First-principles data

alpha-V2O5 (Pmmn) | PBEsol | theoretical electronic band gap 1.7 eV [experimental value: optical gap 2.3 eV (orthorhombic layered (Pmmn), single crystal, 300 K, transmission EELS)]
MgLa$_2$O$_4$ (I4/mmm), +2.25% shear strain between [110] and [001] | PBE | theoretical electronic band gap 2.5 eV
Zr$_3$Ge$_3$N$_8$ (R3), on the lattice of Zr3Si3N8 | PBE | theoretical electronic band gap 2.3 eV
HfSnS4 (P2/m), +1.5% biaxial strain in the (100) plane | LDA | theoretical electronic band gap 0.0 eV
GeSnSe$_4$, ultrathin sheet, +1.6% biaxial strain in its plane | PBE0@PBE | theoretical electronic band gap 1.6 eV
β-silicon nitride, +1.5% biaxial strain in the (11-20) plane | PBE0@PBE | theoretical electronic band gap 6.2 eV [experimental value: unstrained Si3N4 (amorphous): band gap 5.0 eV (stoichiometric)]
Ga2AlAs3 (Imm2) | HSE06@PBE | theoretical electronic band gap 1.7 eV
sodium oxide (Pn$\bar{3}$m) | r2SCAN | theoretical electronic band gap 1.0 eV
lead titanate (I4/mcm) | PBE0 | theoretical electronic band gap 3.6 eV
HZO (Pc) | GW (G0W0@PBE) | theoretical electronic band gap 5.5 eV
GeSiO4 (P312) | PBEsol | theoretical electronic band gap 4.2 eV
CdS, sheet | LDA | theoretical electronic band gap 0.7 eV
AlInO3 (R3c), -1.6% biaxial strain in the (0001) plane | HSE06@PBE | theoretical electronic band gap 4.2 eV
HfZr$_3$Si$_4$Se$_4$ (I4mm) | PBEsol | theoretical electronic band gap 0.0 eV
Ge$_2$SSe, ultrathin sheet, +2% biaxial strain in its plane | PBE | theoretical electronic band gap 1.3 eV
Na$_2$PtO$_6$ (R$\bar{3}$), at 6 GPa | HSE06@PBE | theoretical electronic band gap 3.1 eV
NbMo$_3$N$_4$ (P$\bar{6}$m2), +1% biaxial strain in the (0001) plane, other dimensions held | PBE | theoretical electronic band gap 0.0 eV
WMoS4, sheet | PBE0@PBE | theoretical electronic band gap 3.1 eV
LuF3 (P-3m1), -1.2% uniaxial strain along [0001] | HSE06@PBE | theoretical electronic band gap 9.9 eV
Pb$_3$ZrSn$_2$O$_9$ (P4mm), on the lattice of Pb3ZrTi2O9 | HSE06 | theoretical electronic band gap 3.5 eV
Mg$_2$SnGeO$_6$ (R3), +2% biaxial strain in the (11-20) plane, other dimensions held | PBEsol | theoretical electronic band gap 1.9 eV
magnesium silicon nitride (P3m1), on the lattice of MgGeN2 | B3LYP | theoretical electronic band gap 2.6 eV [experimental value: unstrained MgSiN2 (Pna21): band gap 5.6 eV (X-ray emission and absorption)]
RbAlPBr (Cc), +0.5% biaxial strain in the (100) plane | r2SCAN | theoretical electronic band gap 2.5 eV
InGaTe$_2$ (P$\bar{6}$m2) | LDA (remark: doubtful: the gap is so narrow that the bands may be crossed or inverted) | theoretical electronic band gap 0.1 eV